1. Cu1 Ga3 Y2 Zn4 [P-4m2, #115], (100)-plane biaxial strain: +1%: GGA-PBEsol cell volume per atom 17.4 Å³/atom
2. Bi1 Cl6 K1 Mn1 [P312, #149], magnetic ordering: ferromagnetic: LAK maximum atom-resolved spin moment 4.541 μB
3. Al1 La1 Pd1 [P-6m2, #187]: optB88-vdW cell volume per atom 23.8 Å³/atom
4. Al6 Cu4 Ir1 Ni1 [P4mm, #99], keeping the Ru4IrNiAl6 lattice: r²SCAN calculated band gap 0.00 eV
5. Br5 Cl1 Cr1 Cs2 [I4mm, #107]: HSE06 maximum atom-resolved spin moment 3.034 μB
6. Al5 Co2 Ni2 Rh1 [Amm2, #38]: MS1 electronic density of states near the Fermi level (within about 0.2 eV) 0.484 states/eV per atom
7. Cu2ZnSnS4 [I-4]: vdW-DF2 cell volume per atom 23.0 Å³/atom; vs experimental value: volume = 20.02 Å³/atom (293 K, diffraction)
8. Ni1 Pd1 Ru2 Si2 [P4/mmm, #123]: HSE06 electronic density of states near the Fermi level (within about 0.2 eV) 0.426 states/eV per atom, polycrystalline shear modulus in the Voigt-Reuss-Hill approximation 83.76 GPa, aggregate Young's modulus Y (VRH) 221.9 GPa, C11 313.7 GPa, C12 174.9 GPa, C13 147.6 GPa
9. AgCu4NiSn2 [Pm]: r²SCAN minimum first-shell distance around Ag 2.626 Å, longest Ag–neighbour distance in the first coordination sphere 2.898 Å
10. InGaAl4As4P2 [Cm]: GGA-PBEsol orientationally averaged effective hole mass (harmonic average) 0.215 m₀, polycrystalline shear modulus in the Voigt-Reuss-Hill approximation 39.45 GPa, aggregate Young's modulus Y (VRH) 100.3 GPa, median photon energy hν for optical transitions 4.188 eV, ν (Hill average) 0.271
11. Nb4C5 [I4/m]: MACE-MPA-0 (machine-learned potential) polycrystalline shear modulus in the Voigt-Reuss-Hill approximation 112.2 GPa, aggregate Young's modulus Y (VRH) 284.2 GPa, C11 344.9 GPa, C12 72.01 GPa, C13 146.5 GPa, C33 450.5 GPa
12. B2 In2 N5 Sc1 [Cm, #8], keeping the In2AlB2N5 lattice: HSE06 calculated min. direct gap 2.704 eV